Calculated properties

[r2SCAN meta-GGA] Ti₂NbC₃ in P6₃/mmc, #194: volume = 10 Å³ per atom
[r²SCAN+rVV10] Sn₃Te₂Se(01-11) surface in P3m1, #156: surface energy = 0.4 J/m²
[rev-vdW-DF2] Pb₄Sb₃ in R-3m, #166: volume = 33 Å³ per atom
[r2SCAN meta-GGA] AlRhO₃ in R3m, #160: lattice thermal conductivity in its best direction at 300 K by the Boltzmann equation in r2SCAN = 111.92 W/(m K), ratio of the lattice thermal conductivity to the linear expansion at 300 K in r2SCAN = 19.09 MW/m
[r2SCAN meta-GGA] LuN in Fm-3m, #225: shear modulus = 155 GPa, Young's modulus = 364 GPa
[r2SCAN meta-GGA] RbGdTi2O6 in Cmc21: bulk modulus = 91 GPa
[r²SCAN+DMFT at 600 K with a fixed double counting] NaFe₄P₁₂ in Im-3, #204, double counting: fixed, bands: r2scan, kelvin: 600: resistivity's change with a tenth of the assumed scattering rate = 43 %, paramagnet's electronic thermal conductivity at 600 K by DMFT = 7.7 W/(m K)
[perturbation theory (r²SCAN)] Tl₂InGaTe₄ in P4/nbm, #125, temperature: 600, bands: hse06, carriers: electrons, doping: 19: electronic permittivity, as AMSET was given it = 11.5
[r2SCAN meta-GGA] ScZrTc₃Ru in P6₃mc, #186: net moment = 0.0 μB per atom
[r2SCAN meta-GGA] SiO(O2) in C2/c: density = 1.95 g/cm³, energy above competing phases = 433 meV/atom, cohesive energy = 5.14 eV/atom
[r²SCAN+U] NiPd₂O₃ in Cccm, #66: bulk modulus = 171 GPa
[r2SCAN meta-GGA] Ge2As2S7 in Fdd2: electronic permittivity = 3.61, lowest optical vibration at Γ = 19 cm⁻¹, highest vibration at Γ, with the longitudinal shift = 444 cm⁻¹
[r2SCAN meta-GGA] La2AcPo3 in Immm: density = 8.26 g/cm³, energy above competing phases = 2 meV/atom, cohesive energy = 4.44 eV/atom, states at Fermi level = 0.75 per eV per atom
[PBE0] pseudowollastonite (CaSiO3) in C2/c: volume = 13 Å³ per atom [measured: volume = 13.28 Å³/atom (diffraction)]
[r2SCAN meta-GGA] AgAl₅ in P6₃/mmc, #194: volume = 16 Å³ per atom
[r2SCAN meta-GGA] ScRuGe in P-62m, #189: bulk modulus = 160 GPa